InGaN2 (space group P-4m2), uniaxial [001] strain of +1.2%; PW91; strain energy Es: 0.703 meV atom⁻¹; uniaxial stress (tension positive): 1.485 GPa
wurtzite AlN (space group P63mc), at 5 GPa; DFT (PBEsol); volume: 10 Å³ per atom; vs expt.: AlN (P63mc) at ambient pressure: volume 10.43 Å³/atom (diffraction)
AlRhCu6 (space group P-6m2); DFT (PBEsol) (remark: without LO-TO splitting); highest-frequency Γ mode without LO–TO splitting: 290 cm⁻¹
InAlN2 (space group R-3m), +1% (0001) biaxial strain; DFT (PBE); volume: 11 Å³ per atom
YScTa2O8 (space group P2); DFT (PBEsol); average nearest-neighbor distance around Y (CN = 8): 2.429 angstrom; average nearest-neighbor distance around Sc (CN = 8): 2.373 angstrom
Ag2S (space group Pn-3m); optB88-vdW; volume: 26 Å³ per atom; vs expt.: Ag2S (P21/c): volume 18.90 Å³/atom (diffraction)
AgCuSn (space group R3m); DFT (PBEsol) (remark: without LO-TO splitting); highest-frequency Γ mode without LO–TO splitting: 191 cm⁻¹
SiC (space group P-6m2); DFT (PBEsol); B0: 200 GPa; vs expt.: SiC (phase not stated): bulk modulus 214 GPa (polycrystal, ultrasonic)
α-quartz SiO2 (space group P3121); PET-MAD-S 1.6 (machine-learned potential); mean κ_lat (T = 300 K): 6.137 W/(m·K); κph(300 K) perpendicular to the c axis: 4.707 W/(m·K); lattice thermal conductivity κL along c at 300 K: 8.998 W/(m·K); isotopically pure lattice thermal conductivity κ_pure at 300 K, averaged over x, y and z: 6.151 W/(m·K); vs expt.: thermal conductivity 7.6 W/(m K) (quartz, 293 K), thermal conductivity 6.8 W/(m K) (α-quartz, single crystal, in the basal plane, 273 K), thermal conductivity 10 W/(m K) (low quartz, single crystal, along c, 298 K)
cubic GaP, +0.8% (001) biaxial strain; GW (G₀W₀@LDA); theoretical minimum direct band gap: 2.529 eV; vs expt.: unstrained GaP (F-43m): smallest direct gap 2.76 eV (E0 transition)
WC-type MoP; DFT (PBEsol); density of states N(E) averaged over approximately EF ± 0.2 eV: 0.390 states/eV per atom; Fermi velocity averaged over the Fermi surface: 6.220 10⁵ m/s; G_Hill: 145.6 GPa; VRH Young's modulus: 362.7 GPa; elastic stiffness constant C11: 366.1 GPa; elastic stiffness constant C12: 132.1 GPa
zinc-blende CdS; PET-OMat-S (machine-learned potential); volume: 26 Å³ per atom; vs expt.: volume 24.81 Å³/atom (diffraction)
YScN2 (space group P-4m2); DFT (r2SCAN); theoretical band gap: 2.2 eV
ScAlN2 (space group R3m), uniaxial [1-100] strain of -0.5%; DFT (PBEsol); mean ε_trans: 0.145 %
ZB InP, uniaxial [111] strain of -1.2%; DFT (PBEsol); Voigt-Reuss-Hill Poisson ratio ν_VRH: 0.298; polycrystalline longitudinal sound velocity: 4.816 km/s; isotropic aggregate VS: 2.584 km/s; Debye temperature from elastic wave velocities: 292.8 K; vs expt.: unstrained InP (F-43m): Poisson's ratio 0.292 (isotropic average of measured elastic constants), longitudinal speed of sound 5.13 km/s, transverse speed of sound 3.08 km/s; unstrained InP (zincblende, F-43m): Debye temperature 420 K (273 K, calorimetric)
Ca3NSb (space group Pm-3m), -3% (111) biaxial strain; revPBE+D3(BJ); theoretical band gap: 0.2 eV
NaAsCO (space group R3m); MS2; ΔEf: -0.3 eV atom⁻¹
SrCd (space group Pm-3m), sheared by +2.25% between the [001] and [110] axes; DFT (PBEsol); electron-phonon mass enhancement parameter λ: 0.345; electron MFP at 300 K: 7.945 nm
ferroselite (FeSe2), +2.4% (100) biaxial strain; WC; volume: 17 Å³ per atom; vs expt.: unstrained FeSe2 (Pnnm): volume 16.58 Å³/atom (diffraction)
L12 Pt3Lu (space group Pm-3m); DFT (PBEsol); electron-phonon resistivity at 300 K: 14 μΩ cm
wurtzite BN; PBE0; theoretical band gap: 7.3 eV; vs expt.: BN (h-BN, P63/mmc): band gap 6.1 eV
AlZrC2 (space group R-3m); DFT (PBEsol); density: 5.224 g/cm^3; ⟨dNN⟩: 2.230 angstrom; a-axis lattice constant: 3.245 angstrom; lattice parameter c: 14.87 angstrom; mean Zr-site bond distance (CN = 6): 2.282 angstrom
TaZrC2 (space group P-6m2); SevenNet-l3i5 (machine-learned potential); ΔEf: -0.2 eV atom⁻¹
rock-salt BaS (space group Fm-3m), at 6 GPa; DFT (PBEsol) (remark: without LO-TO splitting); highest-frequency Γ mode without LO–TO splitting: 181 cm⁻¹; vs expt.: BaS (Fm-3m) at ambient pressure: highest zone-centre phonon 150 cm⁻¹ (infrared reflection TO mode)
beta-NaN3, uniaxial ε_[0001] = +3%, ε⊥ = 0; DFT (r2SCAN); effective mass of electrons: 1.50 m_e
Si3GeO8 (space group Immm); DFT (PBEsol); volume: 8 Å³ per atom
YAlN2 (space group P4/nmm); DFT (PBE) (remark: doubtful); effective mass of electrons: 0.24 m_e
rock-salt SrS (space group Fm-3m); GW (G₀W₀@PBE); theoretical minimum direct band gap: 4.396 eV; vs expt.: smallest direct gap 4.83 eV (NaCl type, single crystal, 2 K, direct gap at X point)
Ca2ZnN2 (space group I4/mmm); DFT (PBEsol); effective mass of electrons: 1.24 m_e
fluorite-type HgF2; PET-OMAD-S (machine-learned potential); polycrystalline longitudinal sound velocity: 3.493 km/s; isotropic aggregate VS: 0.864 km/s; Debye temperature from elastic wave velocities: 121.4 K
LaNbSe4 (space group C2/c); HSEsol; theoretical minimum direct band gap: 0.705 eV
HfSiC2 (space group R3m); optB88-vdW (remark: doubtful: the cell is unstable against strain in DFT); elastic stiffness constant C44: 6.74 GPa; Voigt-Reuss-Hill Poisson ratio ν_VRH: 0.385